First-principles data

PET-OMat-S (machine-learned potential) predicts that GaAlAs2 in P3m1 has a cell volume per atom of 23.7 Å³ per atom. MACE-MPA-0 (machine-learned potential) gives orthorhombic LaYCuO4 in Aem2 ((010)-plane biaxial strain: +1.2%) a cell volume per atom of 13.5 Å³ per atom. PET-MAD-S 1.6 (machine-learned potential) gives zinc-blende SiGe in F-43m ((001)-plane biaxial strain: -1.6%) a cell volume per atom of 21.0 Å³ per atom. DFT (PBEsol) predicts that rhombohedral InAlPSb in R3m has a cell volume per atom of 27.0 Å³ per atom. Experiment gives AgLi (Pm-3m) a volume of 15.90 Å³/atom (diffraction). PET-OMat-S (machine-learned potential) gives AgLi in P4/mmm a cell volume per atom of 16.1 Å³ per atom. r2SCAN meta-GGA predicts that monoclinic Ni3Sn2Bi2 in C2/m has a cell volume per atom of 19.3 Å³ per atom. MEAM (force field) predicts that cubic Zr3Cu in Pm-3m has a cell volume per atom of 20.2 Å³ per atom. Experiment gives unstrained Bi8Te9 (R-3m) a volume of 34.02 Å³/atom (diffraction). PBE+D3(BJ) predicts that rhombohedral Bi8Te9 in R-3m (+0.75% [11-20] uniaxial strain) has a cell volume per atom of 33.8 Å³ per atom. As measured, unstrained Ga (Cmce) has a volume of 19.59 Å³/atom (diffraction). BLYP predicts that Ga-I ((001)-plane biaxial strain: -3%) has a cell volume per atom of 21.8 Å³ per atom. Experiment gives YAlO3 (P63/mmc) a volume of 12.34 Å³/atom (diffraction). r2SCAN meta-GGA gives YAlO3 in Cm a cell volume per atom of 12.3 Å³ per atom. MACE-MPA-0 (machine-learned potential) gives trigonal Cu2BiGaO4 in P-3m1 a cell volume per atom of 14.2 Å³ per atom. When LaSe (Fm-3m) at ambient pressure is measured, the volume is 27.60 Å³/atom (diffraction). PET-OMat-S (machine-learned potential) gives rock-salt LaSe (at p = 3 GPa) a cell volume per atom of 27.3 Å³ per atom. DFT (PBEsol) predicts that orthorhombic W6Ag in Fmmm has a cell volume per atom of 15.9 Å³ per atom. DFT (PBEsol) predicts that orthorhombic ZrTiGe2Si2 in F222 ((001)-plane biaxial strain: +0.75%) has a cell volume per atom of 16.2 Å³ per atom. PET-OMat-S (machine-learned potential) gives tetragonal BaFe2ZrO6 in P4/mmm a cell volume per atom of 12.1 Å³ per atom. PET-MAD-S 1.6 (machine-learned potential) gives tetragonal Ba2BiNbO6 in P4/mmm (at p = 4 GPa) a cell volume per atom of 15.2 Å³ per atom. GFN1-xTB (tight binding) gives trigonal Ga2InN3 in P-3m1 (-1% [11-20] uniaxial strain) a cell volume per atom of 12.0 Å³ per atom. rev-vdW-DF2 gives monoclinic W4S3Te5 in Pm a cell volume per atom of 23.9 Å³ per atom. Measurements on unstrained MnSnO3 (R-3) find a volume of 12.02 Å³/atom (diffraction). rigid-ion Morse (force field) predicts that ilmenite-type MnSnO3 ((0001)-plane biaxial strain: +3%) has a cell volume per atom of 12.6 Å³ per atom. When Cu2O (Pn-3m) is measured, the volume is 12.97 Å³/atom (diffraction). MACE-MPA-0 (machine-learned potential) predicts that cuprite (Cu2O) has a cell volume per atom of 13.2 Å³ per atom. DFT (PBE) predicts that rhombohedral RuNiGe4 in R-3m (+1% [11-20] uniaxial strain) has a cell volume per atom of 16.9 Å³ per atom. As measured, Ge (Fd-3m) has a volume of 22.63 Å³/atom (diffraction). r2SCAN+rVV10 predicts that 4H-Ge in P63/mmc has a cell volume per atom of 22.6 Å³ per atom. In the lab, PtCuAsS2 (Cmc21) shows a volume of 17.45 Å³/atom (diffraction). PET-MAD-S 1.6 (machine-learned potential) predicts that orthorhombic PtCuAsS2 in Cmc2_1 has a cell volume per atom of 17.6 Å³ per atom. MACE-MPA-0+D3(BJ) (machine-learned potential) gives Mo2Se3Te in P3m1 (-3% biaxial strain in the (0001) plane) a cell volume per atom of 20.5 Å³ per atom. rSCAN gives Cd5S4Se in I4/mmm a cell volume per atom of 20.9 Å³ per atom. DFT (PBEsol) gives Ni3Pd in P-6m2 a cell volume per atom of 11.7 Å³ per atom. Experiment gives HfO2 (P21/c) at ambient pressure a volume of 11.53 Å³/atom (diffraction). DFT (PBEsol) predicts that tetragonal HfO2 (at p = 5 GPa) has a cell volume per atom of 10.6 Å³ per atom. DFT (PBE) predicts that Cs2CuBiCl6 in P4/mmm has a cell volume per atom of 31.5 Å³ per atom. When unstrained MgFe2O4 (P4122) is measured, the volume is 9.98 Å³/atom (diffraction). DFT (PBEsol) predicts that tetragonal MgFe2O4 in I4_1/amd (-2.4% [100] uniaxial strain) has a cell volume per atom of 10.6 Å³ per atom. SevenNet-0 (machine-learned potential) gives In2GaSbAs2 in P3m1 (+1.6% uniaxial strain along [0001]) a cell volume per atom of 30.0 Å³ per atom. optB88-vdW predicts that trigonal HfTe2 in P-3m1 has a cell volume per atom of 30.7 Å³ per atom. DFT (PBEsol) gives tetragonal NaLaSn2O6 in P4/mmm a cell volume per atom of 13.2 Å³ per atom.